Compound	Space group	System	Functional	Remark	Result	experimental value
Ag2 I2 Te1 Zn1	P3m1, #156	-	r2SCAN+rVV10	or more	largest principal effective mass of holes 50 m_e	-
In2Te5(I)	Cc	-	r2SCAN+rVV10	-	electron band mass 0.35 m_e	-
C1 Ru1 Th1	P4_2/mmc, #131	-	PBE	-	E_f -0.28 eV/atom	-
H3 Ti1	Pm-3n, #223	-	LDA	-	net magnetic moment μ 0.00 μB per atom	-
BaSiN2	Cmce	gap: G0W0	the Bethe-Salpeter equation (on r2SCAN's bands, from G0W0's gap)	-	theoretical first bright exciton energy (based on the G0W0 gap) 4.57 eV	-
C1 Cs1 N1 O1	Ima2, #46	-	r2SCAN	-	mean atomic volume 21.3 Å³/atom	-
Ge1 S2 Sr1	P2_1/c, #14	-	r2SCANh	-	theoretical smallest direct gap 2.32 eV; calculated density 3.75 g/cc	-
Ba2 Br8 In3 K1	P1, #1	-	G0W0 with spin-orbit coupling	-	theoretical band-gap energy 4.59 eV	-
alpha-B2O3	P3_121, #152	-	HSE06	-	mean atomic volume 9.5 Å³/atom	volume 9.05 Å³/atom (diffraction)
CdCrO4	Cmcm	-	r2SCAN+rVV10	-	calculated density 4.52 g/cc; E_compound − E_competing phases -96 meV per atom; E_coh 4.48 eV/atom	density 4.5 g/cm³ (orthorhombic, 298 K)
Ba3Ti3O6(BO3)2	P-62m	-	HSE06	-	theoretical smallest direct gap 4.15 eV	-
Se3 Sn1 Zr1	R3m, #160	-	HSE06+D3	-	theoretical band-gap energy 0.00 eV	Se3 Sn1 Zr1 (orthorhombic needle-like phase, Pnma): band gap 1.0 eV (single crystal, 300 K, spectroscopic ellipsometry)
half-Heusler ZrCoAs	-	temperature: 300	r2SCAN	-	lattice thermal conductivity along the most conductive direction at 300 K (BTE, r2SCAN) 23.38 W/(m K); smallest principal value of the lattice thermal conductivity tensor at 300 K from the Boltzmann transport equation with r²SCAN 23.38 W/(m K); anisotropy factor κ_lat(max)/κ_lat(min) at T = 300 K from the BTE with the r2SCAN meta-GGA 1.00; isotropic average of the lattice thermal conductivity tensor at 300 K without isotopic disorder (phonon Boltzmann equation, r2SCAN meta-GGA) 24.33 W/(m K); mean relative spectral width of the phonon modes at 300 K from Boltzmann transport theory at the r²SCAN level 0.4 %; fractional contribution of intermode tunnelling to κph at T = 300 K from the phonon Boltzmann equation in r2SCAN 0.0 %	-
rhombohedral SnTe	-	-	rev-vdW-DF2	-	theoretical band-gap energy 0.16 eV	SnTe (phase not stated): band gap 0.3 eV (4 K, approximate)
O4 Ra2 Sn1	I4/mmm, #139	-	HSE06	-	theoretical smallest direct gap 4.23 eV; theoretical Eg^SOC 3.79 eV	-
Ca2 Si1	P-3m1, #164	-	HSE06+D3	-	E_f -0.22 eV/atom	Ca2 Si1 (Pnma): formation enthalpy -168 kJ/mol (powder, 298 K, Knudsen effusion mass spectrometry and microbalance)
Au3 K1 Rb2 Sb2	R-3m, #166	-	r2SCAN+rVV10	-	mean atomic volume 31.7 Å³/atom	-
Be1 Sc1 Zn1	Imma, #74	-	PBE	-	mean atomic volume 14.9 Å³/atom	-
Li4AgH3	R-3m	-	r2SCAN	-	lowest plasma energy Ep over electric-field directions 1.16 eV; solar-weighted absorptance of a planar surface 47 %; intermediate principal plasma energy normalized to the largest 1	-
Li1 Pt1 Sb1	Pnma, #62	-	r2SCAN	-	hyperbolic window width ΔE 0.00 eV; metric chroma (C*) 10; L* colour parameter 79; red–green coordinate a* 3; b* component in CIE L*a*b* color space 10; lowest plasma energy Ep over electric-field directions 4.66 eV	-
As1 Li1 O7 P2	P1, #1	-	r2SCAN	-	E_f -2.08 eV/atom	-
F1 Ge1 H1 Se1	P2_1, #4	start: r²SCAN	G0W0@r2SCAN	-	minimum direct G0W0 band gap (r2SCAN starting point) 1.99 eV; difference between the direct and fundamental band gaps (G0W0 from r2SCAN) 0.00 eV	-
Ba2CaBr6	P-62m	-	r2SCAN+rVV10, harmonic	-	lowest zone-center optical phonon frequency from r2SCAN (imaginary modes shown as negative) 62 cm^-1; r2SCAN frequency of the highest-lying Γ phonon before the LO-TO correction 154 cm^-1; softest cell-doubling zone-boundary phonon in r2SCAN (imaginary frequencies given as negative) 6 cm^-1; most negative vibrational frequency with the r2SCAN meta-GGA (0 if all frequencies are real) 0 cm^-1; upper limit of the r2SCAN phonon spectrum 200 cm^-1; average phonon frequency ⟨ω⟩ calculated with r2SCAN 97 cm^-1	-
A15 Zr3Sn	Pm-3n	-	r2SCAN	-	mean atomic volume 22.4 Å³/atom	volume 22.31 Å³/atom (diffraction)
Ca3 Pb1 Sn2	Cmcm, #63	-	r2SCAN	-	compression modulus 40 GPa	-
TiRh7	Fm-3m	wavelength: 800, thickness: 10	PBEsol	-	metric chroma (C*) 3; solar-weighted absorptance of a planar surface 22 %; visible light transmittance of a 10 nm thick film 11 %; hyperbolic window width ΔE 0.00 eV	-
K2SnO2	P212121	-	r2SCAN+rVV10 with independent particles and HSE06's gap, at 589 nm	-	birefringence Δn at 589 nm for a photon energy below the direct gap 0.128; refractive index at 589 nm (for photon energies below the direct gap) 2.01	-
Cs1 H3 Sn1	Cm, #8	-	r2SCAN+rVV10	-	net magnetic moment μ 0.00 μB per atom	-
In2 Se2 Te1	R3m, #160	-	r2SCAN+rVV10	-	calculated density 5.76 g/cc; E_compound − E_competing phases 23 meV per atom; E_coh 3.20 eV/atom	-
Hg1 O3 Zr1	C2/m, #12	-	r2SCAN+D4	-	min. optical phonon freq. 55 cm^-1; ω_max(Γ) with LO–TO splitting 794 cm^-1; combined spectral width of the hyperbolic regions 499 cm^-1; frequency of the softest polar mode 104 cm^-1	-
TmRu3B2	P6/mmm	-	r2SCAN	-	E_f -0.53 eV/atom	-
Ba3GeO	P63/m	-	HSE06	-	mean atomic volume 31.2 Å³/atom	-